Computed values

B4AsN3 (space group P-43m); DFT (LDA); volume: 7.5 Å³/atom
B2AlN3 (space group Imm2); DFT-PBEsol; volume: 7.2 Å³/atom
cubic diamond (C), pressure: 12 GPa; DFT-PBE; volume: 5.6 Å³/atom [measured: C (Fd-3m) at ambient pressure: volume 5.67 Å³/atom (293 K, diffraction)]
rock-salt ScN, pressure: 2 GPa; DFT (LDA); volume: 10.8 Å³/atom [measured: ScN (Fm-3m) at ambient pressure: volume 10.94 Å³/atom (diffraction)]
BaAl4 (space group I4/mmm); CHGNet 0.3.0 (machine-learned potential); volume: 23.9 Å³/atom
HfZrC2 (space group P4/nmm); MACE-MPA-0 (machine-learned potential); volume: 12.9 Å³/atom
BN (space group P63/mmc); GFN1-xTB (tight binding); volume: 5.6 Å³/atom [measured: BN (F-43m): volume 5.91 Å³/atom (diffraction)]
TiSb2 (space group I4/mcm), +1% biaxial strain in the (001) plane; PET-OMat-S (machine-learned potential); volume: 22.3 Å³/atom [measured: unstrained TiSb2 (I4/mcm): volume 21.42 Å³/atom (293 K, diffraction)]